At the DFT-LDA level, bromargyrite (AgBr) shows a static dielectric constant of 13. Experiment gives it a static permittivity of 13.1 (face centered cubic).
At the HSE06+D3 level, Ca10Ge16B6O51 in Pba2, no. 32 shows a unit cell dimension a of 15.009 Å, a lattice constant b of 26.188 Å and a c of 4.692 Å.
At the RPA level, NbRh3 in Pm-3m, no. 221 (single point on the r2SCAN geometry) shows a ΔHf of -0.6 eV atom⁻¹.
At the RPBE level, K3GdF6 in P2_1/c, no. 14 shows a ΔHf of -3.2 eV atom⁻¹.
At the B3LYP level, In4(P2S6)3 in P2_1/c, no. 14 (remark: it relaxed far from the starting structure) shows an atomic volume of 42 A^3/atom. Experimentally, In4(P2S6)3 (P21/c) has a volume of 22.39 Å³/atom (diffraction).
According to PET-OMat (a learned potential that was trained on PBE), at its own relaxed structure and not DFT's, alpha-Li2O has a ΔHf of -1.9 eV atom⁻¹. When it is measured, the formation enthalpy is -143.1 kcal/mol (298.15 K).
According to vdW-DF3-opt2, SrO2 in I4/mmm, no. 139 has a unit cell dimension a of 3.531 Å and a c of 6.666 Å. Experiment gives it a = 3.568, c = 6.616 Å (tetragonal).
At the HSE06+D3 level, SrB4O7 in Pmn21 shows a calculated smallest valence-to-conduction band separation at the same k-point of 9.69 eV.
At the r²SCAN level, BaTe4O9 in C2/c, no. 15 shows an E_coh of 4.07 eV atom⁻¹.
At the optB86b-vdW level, Cs2SnI6 in Fm-3m, no. 225 shows a unit cell dimension a of 11.599 Å. Measurements on it find a = 11.628 Å (cubic, powder, 298 K, XRD Rietveld refinement).
According to vdW-DF2, magnesite (MgCO3) has a C33 of 146 GPa, a C44 of 51.1 GPa and a C66 of 86.7 GPa. When it is measured, the C33 is 157 GPa (Brillouin scattering), the C44 is 54.8 GPa (magnesite) and the C66 is 93 GPa (Brillouin scattering).
At the r2SCAN+rVV10 level, Li2In2GeSe6 in Cc shows a calculated band gap Eg of 1.6 eV. Experimentally, it has a band gap of 2.3 eV.
According to RPBE, Na6Si3OS8 in P2_1/c, no. 14 has a calculated band gap Eg of 3.4 eV. In the lab, Na6Si3OS8 (monoclinic) shows a band gap of 3.57 eV.
At the r2SCAN+rVV10 with independent particles and HSE06's gap, at 589 nm level, rock-salt CaSe in Fm-3m, no. 225 (using the r2SCAN-rVV10 relaxed structure) shows a refr. index of 2.34 and a refractive index anisotropy (Δn) of 0.000. Experimentally, it has a refractive index of 2.274 (B1, at 589 nm).
According to r2SCAN0, KSb5S8 in Pc, no. 7 has a unit cell dimension a of 8.329 Å, a lattice constant b of 19.844 Å, a c of 12.374 Å and a unit-cell angle β of 131.36 degrees.
According to HSEsol, γ-Ag2WO4 in Fd-3m, no. 227 has a ΔHf of -1.2 eV atom⁻¹. In the lab, Ag2WO4 (phase not stated) shows a formation enthalpy of -1.37 eV/atom (298 K).
According to GGA-PBEsol, NaAsS2 in P2_1/c, no. 14 has a ΔHf of -0.6 eV atom⁻¹.
According to optB88-vdW, chalcopyrite CuGaSe2 in I-42d has a shear modulus (isotropic average) of 27.2 GPa, a Young's modulus (isotropic average) of 71.2 GPa, an orientation-averaged Poisson's ratio of 0.306, a C11 of 83.9 GPa, a C12 of 50.1 GPa and a C13 of 49.8 GPa.
At the r2SCAN+U level, orthorhombic LuFeO3 in Pnma, no. 62 shows a ΔHf of -2.8 eV atom⁻¹.
At the PBE+D3 level, ErVO4 in I41/amd shows a ΔHf of -3.1 eV atom⁻¹.
At the r²SCAN level, bcc K shows an E_coh of 0.85 eV atom⁻¹. In experiments on it, the cohesive energy is 89.62 kJ/mol (sublimation enthalpy to atoms at 298 K).
At the mBJ level, TeI4 in I41/amd (on the r2SCAN+rVV10 structure) shows a calculated band gap Eg of 1.9 eV.
According to r2SCAN+D4, rock-salt LiBr has a shear modulus (isotropic average) of 19.5 GPa, a Young's modulus (isotropic average) of 47.7 GPa, an orientation-averaged Poisson's ratio of 0.225, a C11 of 50.9 GPa, a C12 of 17.9 GPa and a C13 of 17.9 GPa. When it is measured, the shear modulus is 15.02 GPa (NaCl structure, polycrystal, 298 K, Voigt-Reuss-Hill average of single-crystal constants, from single-crystal elastic constants), the Young's modulus is 37.67 GPa (NaCl structure, polycrystal, 298 K, Voigt-Reuss-Hill average of single-crystal constants, from single-crystal elastic constants), the Poisson's ratio is 0.259 (rock salt, 300 K, Hill average of single-crystal elastic constants, ultrasonic pulse), the C11 is 39.4 GPa (rocksalt) and the C12 is 19.07 GPa (B1, single crystal, 298 K, adiabatic).
According to revPBE, SnP2S6 in R3, no. 146 (remark: it relaxed far from the starting structure) has a calculated smallest valence-to-conduction band separation at the same k-point of 1.47 eV.
According to PBE0, CdO in Fm-3m, no. 225 has an atomic volume of 13 A^3/atom. When CdO (Fm-3m) is measured, the volume is 12.94 Å³/atom (diffraction).
At the r2SCAN+rVV10 level, EuCdGeSe4 in Ama2 (remark: in its own antiferromagnetic order) shows a net spin moment of 0.0 μ_B/atom.
According to GGA-PBEsol, half-Heusler LiZnN has a calculated band gap Eg of 0.7 eV. In the lab, it shows a band gap of 1.91 eV (at an unstated temperature).
At the r2SCAN0 level, CdCl2-type CoCl2 shows a calculated smallest valence-to-conduction band separation at the same k-point of 5.82 eV. As measured, it has an optical gap of 3.35 eV (single crystal, charge-transfer absorption edge).
At the r2SCAN+D3 level, VOCl in Pmmn (remark: in its own antiferromagnetic order) shows a net spin moment of 0.0 μ_B/atom.
At the CAM-B3LYP level, wurtzite AlN (single point on the r2SCAN geometry) shows a calculated band gap Eg of 9.0 eV. As measured, AlN (P63mc) has a band gap of 6.2 eV (2H, 300 K).
At the r2SCAN0 level, YbPO4 in I4_1/amd, no. 141 shows a ΔHf of -3.3 eV atom⁻¹. When YbPO4 (I41/amd) is measured, the formation enthalpy is -1937 kJ/mol (powder, 298 K, oxide-melt drop solution calorimetry).
At the r2SCAN0 level, BaEu2ZnO5 in Pnma, no. 62 shows a spin moment at the Eu site of 5.92 μ_B.